Computed values

With r2SCAN, we obtain for UPtGe [Pnma] a compression modulus of 120 GPa.
With r²SCAN+rVV10, we obtain for niobium tetratelluride [P4/ncc] a compression modulus of 42 GPa.
With r2SCAN, we obtain for Pt5SnSi [P4/mmm] a compression modulus of 224 GPa.
Calculations on Ni2MnGa [I4/mmm] with r2SCAN yield a compression modulus of 166 GPa. In the lab, Ni2MnGa (Fm-3m) shows a bulk modulus of 133 GPa.
With r²SCAN+rVV10, we obtain for CaNi4Sn2 [I4/mcm] a compression modulus of 125 GPa.
With r²SCAN+rVV10, we obtain for hexagonal InGaO3 [P63/mmc] a compression modulus of 202 GPa.
With r²SCAN+rVV10, we obtain for Sc2ZnN [P63/mmc] a compression modulus of 108 GPa.
With r2SCAN, we obtain for cubic scandium dodecaboride a compression modulus of 224 GPa.
With r2SCAN, we obtain for Sc6TeSe5 [C2/m] a compression modulus of 81 GPa.
Calculations on RuIr2 [P-3m1] with r2SCAN yield a compression modulus of 365 GPa.
With r2SCAN, we obtain for TlLaTe4 [P4/nbm] a compression modulus of 30 GPa.
Calculations on Zr7Te [Fm-3m] with r2SCAN yield a compression modulus of 96 GPa.
With r²SCAN+rVV10, we obtain for BaPt4Ge12 [Im-3] a compression modulus of 114 GPa.
Calculations on PrIr3B2 [P6/mmm] with r²SCAN+rVV10 yield a compression modulus of 263 GPa.
Calculations on manganese chloride [P-3m1] with r2SCAN yield a compression modulus of 15 GPa. Experimentally, MnCl2 (R-3m) has a bulk modulus of 17.8 GPa.
Calculations on crednerite (CuMnO2) with r²SCAN+U+rVV10 yield a compression modulus of 134 GPa. When it is measured, the bulk modulus is 116 GPa (monoclinic distorted delafossite, powder, synchrotron XRD in diamond anvil cell).